Q: What does PW91 give for a (001) surface slab of dicopper antimonide (~12 Å thick)?
A: The density of states within about 0.2 eV of the Fermi level is 0.401 states/eV per atom.

Task: estimate the PET-OMat-S (machine-learned potential) result for RhCu2Ni (Pmm2).
Answer: volume 12.3 Å³ per atom

Q: What does HSE06@PBE give for Ga₃AlO₆ (No. 8)?
A: The calculated widest gap near the Fermi level is 4.502 eV and the calculated gap between filled and empty levels is 4.502 eV.
In the lab, Al0.5Ga1.5O3 (alloy, monoclinic beta, C2/m) shows a band gap of 5.15 eV (film, XPS energy loss onset).

Task: estimate the HSE06@PBE result for the (112̄0) facet of wurtzite zinc(II) sulfide (slab thickness = 5.8 Å).
Answer: electron affinity 3.12 eV
Measurements on ZnS (zincblende, F-43m) find an electron affinity of 3.9 eV.

Q: What does GGA-PBE give for ZnHgSeTe (R3m)?
A: The volume is 30.1 Å³ per atom.

Q: What does PBE+D3(BJ) give for the neutral point defect Vac(Se) (site 1 of 3) in aluminium selenide (No. 9) (30-atom supercell)?
A: The calculated widest gap near the Fermi level is 1.881 eV and the calculated gap between filled and empty levels is 1.881 eV.
In experiments on undoped Al2Se3 (α, monoclinic, Cc), the band gap is 3.1 eV.

Task: estimate the DFT-LDA result for the (001) facet of B27-titanium monoboride (slab thickness = 9.0 Å).
Answer: surface energy 3.56 J/m²

Q: What does PBE+D3(BJ) give for the point defect Sb(Se) in TiMoSe₂Te₂ (No. 187) (-0.8% biaxial strain in the (0001) plane (indexed on the ordered cell), 1 in 8)?
A: The substitution energy is 1.46 eV.

Task: estimate the GGA-PBE result for the neutral point defect Vac(Al) (5-fold site) in α-aluminium sulphide (30-atom supercell).
Answer: net spin moment of the cell 1 μB and largest spin moment on one atom 0.289 μB

Task: estimate the PBE0@PBE result for the (112̄0) facet of CsLaNF (No. 160) (slab thickness = 3.9 Å).
Answer: ionization potential 3.26 eV

Task: estimate the DFT-LDA result for the (11-20) surface of GeSi3 (P3m1) (7.7 Å film, hydrogen-capped).
Answer: electron affinity 3.40 eV

Task: estimate the GGA-PBE result for the (010) facet of NbVO₅ (No. 8) (slab thickness = 9.3 Å).
Answer: surface energy 0.54 J/m²